Simulation summary

γ-AlTi
functional: DFT (PBE)
electronic DOS in a window of about ±0.2 eV centered on the Fermi energy: 0.899 states/eV per atom
Fermi velocity averaged over the Fermi surface: 3.711 10⁵ m/s
Hill-averaged shear modulus GH: 69.43 GPa
Hill-averaged Young's modulus: 173.1 GPa
energy per atom referenced to the P-6m2 structure: -158.5 meV atom⁻¹
measured: AlTi (L1_0 (gamma), P4/mmm): Young's modulus 176.9 GPa (polycrystal, 298 K, single-phase, composition off-stoichiometric, as extruded, tensile test); AlTi (γ, P4/mmm): shear modulus 75.7 GPa (298 K)

ordered Ta0.5Nb0.5C in C2/m
functional: PET-MAD-S 1.6 (machine-learned potential)
E_f: -0.72 eV/atom

CsSnI2Br in P4/mmm
functional: DFT (PBE)
atomic volume: 46.9 Å3/atom

BiBa2SbO6 in R-3, +1.6% biaxial strain in the (10-10) plane
functional: MACE-MPA-0 (machine-learned potential)
strain energy per atom: 2.879 meV atom⁻¹
average of the two in-plane principal stresses (tension taken as positive): 2.368 GPa

ordered Sn0.5Si0.5O2 in Cmmm, -1% biaxial strain in the (001) plane
functional: PBE+D3(BJ)
strain energy per atom: 2.537 meV atom⁻¹
average of the two in-plane principal stresses (tension taken as positive): -4.075 GPa

CuMn2InTe4 (copper manganese indium telluride) in I-42m
functional: DFT (PBEsol)
computed direct band gap: 0.938 eV

L10 NiZn in P4/mmm, -2.4% biaxial strain in the (001) plane, other dimensions held
functional: DFT (PBE)
min. optical phonon freq. at Γ (imag. as negative): 225.0 1/cm

SnGeSi2O8 in P3, +2.4% biaxial strain in the (0001) plane, other dimensions held
functional: PBE+D3
electron effective mass m*: 0.64 m₀

half-Heusler LuNiSb in F-43m
functional: PBE+U
remark: doubtful
Hill-averaged shear modulus GH: 58.70 GPa
Hill-averaged Young's modulus: 146.2 GPa
single-crystal elastic constant C11: 187.9 GPa
single-crystal elastic constant C12: 49.27 GPa
single-crystal elastic constant C44: 52.52 GPa
Poisson's ratio (Voigt–Reuss–Hill average): 0.245

TaWTi intermetallic in P3m1
functional: PET-OMat-S (machine-learned potential)
E_f: 0.29 eV/atom

Pb2FeNbO6 (lead iron niobium oxide) in Fm-3m, spins ferromagnetic
functional: rSCAN
total magnetic moment per atom: 0.50 Bohr magnetons per atom

rock-salt ScN in Fm-3m, +1% biaxial strain in the (111) plane
functional: PET-MAD-S 1.6 (machine-learned potential)
atomic volume: 11.4 Å3/atom
measured: unstrained ScN (Fm-3m): volume 10.94 Å³/atom (diffraction)

ZnSe (zinc selenide) in P63/mmc
functional: r²SCAN+D3(BJ)
energy difference ΔE with respect to the zincblende phase: 304.5 meV atom⁻¹

ZnCdSSe in P3m1, -3% biaxial strain in the (0001) plane, other dimensions held
functional: DFT (PBEsol)
directional harmonic mean hole mass ⟨1/mh*⟩⁻¹: 0.255 m₀
average of the two in-plane principal stresses (tension taken as positive): -4.411 GPa

AlB2N3 in P63/mcm
functional: GW (G0W0 from PBE)
computed direct band gap: 4.487 eV

PtNi3Si4 (platinum nickel silicide) in R3
functional: DFT-LDA
lattice constant a: 6.470 Å
cell length c: 7.832 Å
theoretical density: 8.484 g/cm3
average nearest-neighbor distance ⟨dNN⟩: 2.345 Å
shortest bond length from Ni to its first coordination sphere: 2.323 Å
longest Ni–neighbour distance in the first coordination sphere: 2.890 Å

ZrPtS4 (zirconium platinum sulfide) in C2/m, +1.5% biaxial strain in the (100) plane
functional: PET-OMat-S+D3(BJ) (machine-learned potential)
strain energy per atom: 3.923 meV atom⁻¹
average of the two in-plane principal stresses (tension taken as positive): 1.914 GPa

ilmenite SnCdO3 in R-3
functional: SevenNet-l3i5 (machine-learned potential)
energy per atom referenced to the C2/m structure: -83.02 meV atom⁻¹

Cs2AuInBr6 (cesium gold indium bromide) in P4/mmm
functional: DFT (PBEsol)
atomic volume: 32.7 Å3/atom

Sr2NiMoO6 (strontium nickel molybdenum oxide) in I4/m, +3% uniaxial strain along [100], other dimensions held
functional: r2SCAN meta-GGA
largest atomic spin magnetic moment: 1.679 Bohr magnetons
measured: unstrained Sr2NiMoO6 (I4/m): ordered moment 1.92 μB (for Ni, 2 K, neutron powder diffraction)

K2PdCl4 (potassium palladium chloride) in P4/mmm
functional: PET-MAD-S 1.6 (machine-learned potential)
atomic volume: 29.1 Å3/atom
measured: volume 28.77 Å³/atom (diffraction)

SnCa6GeO2 in P4/mmm
functional: SevenNet-l3i5 (machine-learned potential)
single-crystal elastic constant C44: 36.51 GPa
Poisson's ratio (Voigt–Reuss–Hill average): 0.260
longitudinal wave speed cL in a polycrystal: 5.462 km s⁻¹
polycrystalline shear wave velocity: 3.110 km s⁻¹
Debye characteristic temperature from elastic data: 366.9 K

La2PbHfO6 (lanthanum lead hafnium oxide) in R-3, at 6 GPa
functional: r2SCAN meta-GGA
atomic volume: 15.3 Å3/atom

ordered Hf0.75Ti0.25Se2, isolated sheet, -0.5% uniaxial strain in its plane, at right angles to a shortest lattice vector
functional: DFT (PBE)
ionization energy: 5.43 eV

B3PSb2 in P3m1
functional: DFT (PBEsol)
theoretical density: 5.417 g/cm3
average nearest-neighbor distance ⟨dNN⟩: 2.098 Å
lattice constant a: 3.538 Å
cell length c: 8.682 Å
B-site bond length averaged over the 4 nearest neighbours: 2.169 Å

ordered GaSe0.5S0.5, isolated sheet, +2% biaxial strain in its plane
functional: PBE+SOC
remark: doubtful
directional harmonic mean hole mass ⟨1/mh*⟩⁻¹: 2.824 m₀

Ti2N2O in Cmc21
functional: DFT (PBEsol)
Hill-averaged shear modulus GH: 27.99 GPa
Hill-averaged Young's modulus: 77.05 GPa
Poisson's ratio (Voigt–Reuss–Hill average): 0.376
longitudinal wave speed cL in a polycrystal: 7.036 km s⁻¹
polycrystalline shear wave velocity: 3.132 km s⁻¹
Debye characteristic temperature from elastic data: 415.3 K

CSi3 in P3m1
functional: PET-OMAD-S (machine-learned potential)
remark: without LO-TO splitting
highest Γ-point phonon frequency: 701 1/cm

B2 GaCo in Pm-3m, -2.4% uniaxial strain along [110]
functional: AM05
electronic DOS in a window of about ±0.2 eV centered on the Fermi energy: 0.559 states/eV per atom
Fermi velocity averaged over the Fermi surface: 3.075 10⁵ m/s
strain energy per atom: 2.332 meV atom⁻¹
axial stress under uniaxial loading (tensile positive): -3.270 GPa

TiTaAl2 intermetallic in P4/mmm
functional: DFT (PBE)
electronic DOS in a window of about ±0.2 eV centered on the Fermi energy: 0.624 states/eV per atom
Fermi velocity averaged over the Fermi surface: 4.729 10⁵ m/s

hexagonal close-packed Pd
functional: r2SCAN meta-GGA
Debye characteristic temperature from elastic data: 219.8 K
measured: Pd (fcc, Fm-3m): Debye temperature 275 K (298 K, calorimetric)

MnP-type NiSi in Pnma, -2% biaxial strain in the (010) plane
functional: MACE-MPA-0 (machine-learned potential)
atomic volume: 12.0 Å3/atom
measured: unstrained NiSi (Pnma): volume 12.15 Å³/atom (diffraction)